## WMoS3Se (P3m1), (0001)-plane biaxial strain: +2%
GFN1-xTB (tight binding) results
cell volume per atom: 18 Å^3/atom

## Nb2AsP (Cm), -4.5% strain applied along the [100] axis
PBEsol results
D(E) averaged from about 0.4 eV below to about 0.4 eV above E_F: 0.249 states/eV per atom
E_strained − E_unstrained: 22.14 meV/atom
axial stress under uniaxial loading (tensile positive): -9.903 GPa

## CuInSe2 (copper indium diselenide) (P3m1), (0001)-plane biaxial strain: +1%
PET-MAD-S 1.6 (machine-learned potential) results
remark: without LO-TO splitting
top zone-centre optical mode: 233 cm⁻¹
experimental value: unstrained CuInSe2 (I-42d): highest zone-centre phonon = 212 cm⁻¹ (unpolarised far-infrared reflectivity)

## BiSbS3 (C2), (001)-plane biaxial strain: +2%
r2SCAN+D4 results
computed direct gap E_g,dir: 1.789 eV

## Sc4YAl2N7 (R3m)
PBE results
cell volume per atom: 11 Å^3/atom

## CdS (cadmium sulfide) (P63mc), keeping the CdSe lattice
PBE results
elastic-constant Debye temperature T_D: 224.7 K
experimental value: unstrained CdS (P63mc): Debye temperature = 219 K

## Zr6CN5 (P2/m), +3.6% strain applied along the [100] axis
PBEsol results
cell volume per atom: 12 Å^3/atom

## W2Mo (P-3m1), (0001)-plane biaxial strain: +0.75%
PET-MAD-S 1.6 (machine-learned potential) results
cell volume per atom: 16 Å^3/atom

## Li2In3Sn2Pb (Pmmm), (001)-plane biaxial strain: -0.75%
PET-MAD-S 1.6 (machine-learned potential) results
E_strained − E_unstrained: 0.537 meV/atom
half-trace of the in-plane stress tensor (compression negative): -0.476 GPa

## Li2NbBiSe6 (R-3), under 6 GPa
PBEsol results
computed energy band gap: 0.0 eV

## Sc2In2AlN5 (R3m)
MACE-MPA-0 (machine-learned potential) results
Hill shear modulus: 110.1 GPa
Hill-averaged Young's modulus: 276.0 GPa
C11: 352.0 GPa
C12: 128.8 GPa
C13: 86.31 GPa
C33: 374.5 GPa

## Ba4Nb2O9 (P63/m), (0001)-plane biaxial strain: +1.6%
PET-MAD-S 1.6 (machine-learned potential) results
E_strained − E_unstrained: 4.006 meV/atom
half-trace of the in-plane stress tensor (compression negative): 2.216 GPa

## AlSb (F-43m), +0.8% uniaxial strain along [110]
PBE results
cell volume per atom: 30 Å^3/atom
experimental value: unstrained AlSb (F-43m): volume = 28.86 Å³/atom (diffraction)

## TaSe2 (tantalum diselenide), nanosheet, keeping the TaS2 lattice
PBEsol results
D(E) averaged from about 0.2 eV below to about 0.2 eV above E_F: 0.895 states/eV per atom

## Hf4AlGa (P4/mcc)
PBE results
D(E) averaged from about 0.4 eV below to about 0.4 eV above E_F: 0.967 states/eV per atom
energy relative to the ordered I422 structure: 1.464 meV/atom

## epsilon-iron
BLYP results
remark: doubtful; without LO-TO splitting
top zone-centre optical mode: 366 cm⁻¹